First-principles data

Compound & Symmetry & Case & lab value & Theory & Remark & Result \\
\hline
AgAuCl2 & R-3m & - & - & GGA-PBEsol & - & mean atomic volume 20.2 Å3/atom \\
sodium indate (NaInO$_{2}$) & R$\bar{3}$m & (0001) plane strained biaxially by +0.8% & - & GGA-PBE & - & min. optical phonon freq. at Γ (imag. as negative) 136.0 1/cm; mean high-frequency relative permittivity 3.987; n$_{avg}$ (long-wavelength limit, mean over directions) 1.997 \\
LaSb$_{5}$O$_{12}$ & R$\bar{3}$m & (0001) plane strained biaxially by +1.5% & - & HSE06@PBE & - & theoretical E$_{g}$ (direct) 4.607 eV \\
Ca$_{2}$CdGe & Fmmm & - & - & PBE+D3 & - & density of electronic states g(E) within roughly 0.4 eV on either side of the Fermi level 0.378 states/eV per atom \\
cubic perovskite lead metastannate & Pm$\bar{3}$m & - & PbSnO3 (Fd-3m): volume = 15.39 Å³/atom (diffraction) & r²SCAN & - & mean atomic volume 13.5 Å3/atom \\
PbGe$_{2}$C & P$\bar{6}$m2 & - & - & AM05 & - & mean atomic volume 20.7 Å3/atom \\
Bi$_{3}$Te$_{2}$Se & P$\bar{3}$m1 & - & - & PBE+D3(BJ) & - & elastic stiffness c44 35.20 GPa \\
PdHg & P213 & - & - & GGA-PBEsol & - & density of electronic states g(E) within roughly 0.2 eV on either side of the Fermi level 0.436 states/eV per atom \\
AlGa3SbP3 & R3m & - & - & GGA-PBEsol & - & enthalpy of formation -0.31 eV/atom \\
phi-AgIn2 & I4/mcm & +2.4% biaxial strain in the (100) plane & unstrained AgIn2 (I4/mcm): volume = 22.17 Å³/atom (diffraction) & GGA-PBEsol & - & mean atomic volume 22.1 Å3/atom \\
AlNbAs2Br2 & - & sheet, -0.8% biaxial strain in its plane & - & GGA-PBEsol & doubtful & valence band maximum below the vacuum level 5.31 eV \\
ZrVSe$_{2}$Te$_{2}$ & - & 2D sheet & - & GGA-PBEsol & doubtful & work function 4.84 eV \\
diphosphorus trisulfide (P$_{2}$S$_{3}$) & C2/m & - & - & GGA-PBE & - & theoretical energy band gap 0.00 eV \\
TiMoAl$_{4}$ & P2/c & - & - & GGA-PBE & - & density of electronic states g(E) within roughly 0.4 eV on either side of the Fermi level 0.649 states/eV per atom \\
Sc$_{5}$Al$_{2}$N$_{7}$ & R$\bar{3}$m & (0001) plane strained biaxially by +1% & - & GGA-PBE & - & mean atomic volume 10.8 Å3/atom \\
AlGa2P2As & Imm2 & - & - & PET-MAD-S 1.6 (machine-learned potential) & without LO-TO splitting & maximum zone-center phonon frequency (no LO-TO splitting) 420 1/cm \\